Computed values

[B3LYP] monoclinic Ba₂GaSe₄ (P2₁/c, no. 14): calculated minimum direct band gap = 2.41 eV [experiment: band gap 1.63 eV (UV/vis/NIR diffuse reflectance)]